Ga₃As₂Sb [I-4m2] by r2SCAN meta-GGA -> volume 25 Å³/atom
Pb7S6Se [C2/m], +1% uniaxial strain along [001] by DFT (PBEsol) -> volume 26 Å³/atom
RbSr₂AsI₂ [P-6m2] by DFT (PBEsol) -> volume 38 Å³/atom
FeSi-type osmium monosilicide [P2₁3] by AM05 -> volume 13 Å³/atom; vs measured: volume 13.22 Å³/atom (diffraction)
HfZr₂CN₂ [I4mm], +2.4% equibiaxial strain in (001) by MACE-MPA-0 (machine-learned potential) -> volume 13 Å³/atom
WTaSe2Te2 [P-6m2] by PBE+D3(BJ) -> volume 22 Å³/atom
HfZrTiN3 [Imm2], +1.6% biaxial strain in the (001) plane by DFT (PBE) -> volume 11 Å³/atom
TaNbCN [P3m1], -2.4% equibiaxial strain in (0001) by DFT (PBE) -> volume 13 Å³/atom
BST50 [Amm2] by SevenNet-l3i5+D3(BJ) (machine-learned potential) -> volume 13 Å³/atom
cubic perovskite barium titanate, uniaxial [110] strain of -0.5% by DFT (PBEsol) -> volume 13 Å³/atom; vs measured: unstrained BaTiO3 (Pm-3m): volume 12.89 Å³/atom (diffraction)
ordered In₀.₇₅Ga₀.₂₅N [Pm] by r2SCAN meta-GGA -> volume 15 Å³/atom
WSTe [P-6m2], under 6 GPa pressure by PET-MAD-S 1.6+D3(BJ) (machine-learned potential) -> volume 19 Å³/atom
Pd2Ni2SiGe3 [Pm] by DFT (PBEsol) -> volume 14 Å³/atom
calcium metatantalate [P4₂/mnm] by MACE-MPA-0 (machine-learned potential) -> volume 13 Å³/atom; vs measured: CaTa2O6 (Pnma): volume 12.41 Å³/atom (diffraction)
boron nitride [P-6m2] by GFN1-xTB (tight binding) -> volume 9 Å³/atom; vs measured: BN (F-43m): volume 5.91 Å³/atom (diffraction)
ordered Ga₀.₅Al₀.₅Sb [P-4m2] by AM05 -> volume 29 Å³/atom